DFT results

crystal; symmetry; system; experiment; method; remark; result
Bi1 Ga1 O2 S1; No. 99; -; -; r2SCAN+D3(BJ); -; electron effective mass 0.31 mₑ
Hg1 Na2 Te2; No. 139; -; -; DD-RSH-CAM; -; calculated Eg 2.27 eV
Al2 Mo3; No. 127; -; -; optB88-vdW; -; density of states within about 0.2 eV of the Fermi energy 0.836 states/eV per atom
anatase-type tin(IV) oxide; -; -; SnO2 (P42/mnm): volume = 11.92 Å³/atom (diffraction); DFT-LDA; -; average volume per atom 13.5 A^3/atom
W2IrRh; Cmmm; -; -; optB88-vdW; -; density of states within about 0.2 eV of the Fermi energy 0.516 states/eV per atom
S3 Sb2 Y4; No. 164; on the lattice of Bi4Sb2S3; -; rVV10; -; minimum optical phonon frequency ω_min at the Γ point (imaginary modes negative) 30.35 cm⁻¹
Cd1 Mg2 Pb1 Se6 Zn2; No. 8; -; -; r²SCAN; -; electron effective mass 0.29 mₑ
Cu1 In5 Y1; No. 123; -; -; PET-OMAD-S (machine-learned potential); -; "polycrystalline shear modulus in the Voigt-Reuss-Hill approximation 18.32 GPa; E_VRH 50.08 GPa; C11 85.07 GPa; C12 50.69 GPa; C13 52.64 GPa; C33 81.72 GPa"
ordered Sn₀.₈₇₅Si₀.₁₂₅; No. 160; +1.5% biaxial strain in the (11-20) plane, other dimensions held; -; HSE; -; "density of states within about 0.2 eV of the Fermi energy 0.032 states/eV per atom; strain energy Es 5.163 meV per atom; average in-plane stress (σxx + σyy)/2 (tensile > 0) 1.617 GPa"
KNaMgSiS4; I222; -; -; AM05; doubtful: it includes the strain energy of another functional's geometry; ΔH_mix relative to Na₂MgSiS₄ (I4̄2m) and K₂MgSiS₄ (I4̄2m) 7.248 meV per atom
Cu2 In2 S3 Te1; No. 5; -; -; HSE; -; E_form -0.56 eV atom⁻¹
Rb2TaSCl5; I4mm; -; -; HSE; -; calculated direct gap Eg,dir 3.383 eV
Mo2 Pt1 W1; No. 40; -; -; LAK; -; density of states within about 0.2 eV of the Fermi energy 0.911 states/eV per atom
Cd4 Hg3 S6 Se1; No. 160; -; -; PET-MAD-S 1.6+D3(BJ) (machine-learned potential); without LO-TO splitting; highest optical phonon frequency at Γ 299 cm⁻¹
C1 F2 Sc2; No. 164; -; -; rVV10; -; "C33 57.73 GPa; C44 64.98 GPa; Hill-averaged Poisson ratio 0.208"
InGaAlAs3; Cm; -; -; GGA-PBEsol; without LO-TO splitting; highest optical phonon frequency at Γ 347 cm⁻¹
lutetium monosilicide; No. 63; -; -; r²SCAN; -; minimum optical phonon frequency ω_min at the Γ point (imaginary modes negative) 111.7 cm⁻¹
C1 In1 O1 Y1; No. 186; -; -; r²SCAN; -; average volume per atom 15.7 A^3/atom
titanium(IV) oxide-II; -; +2.4% uniaxial strain along [010], other dimensions held; TiO2 (Pbcn): band gap = 3.18 eV (powder, nanostructure, valence-loss EELS and UV-VIS diffuse reflectance); GGA-PBEsol; -; calculated Eg 2.60 eV
2H-tungsten(IV) selenide; -; +2.4% shear strain between [11-20] and [1-100]; -; HSE06+D3; -; "average distance from each atom to its closest neighbor 2.505 Å; shortest Se–neighbor distance in the first coordination shell 2.505 Å; distance from selenium to the furthest atom in its first coordination sphere 2.523 Å"
Hf4 Rh1 Zn1; No. 123; +3% biaxial strain in the (001) plane; -; GGA-PBEsol; without LO-TO splitting; highest optical phonon frequency at Γ 172 cm⁻¹
TaWTi; Amm2; -; -; r²SCAN; -; calculated Eg 0.00 eV
PbTe; P63/mmc; -; PbTe (Fm-3m): volume = 29.18 Å³/atom (diffraction); LAK; -; average volume per atom 38.0 A^3/atom
15R-SiC; R3m; -0.8% uniaxial strain along [11-20]; unstrained SiC (3C, F-43m): smallest direct gap = 6.0 eV (298 K); HSE; -; "calculated direct gap Eg,dir 4.243 eV; strain energy Es 1.038 meV per atom; uniaxial normal stress (compression negative) -4.063 GPa"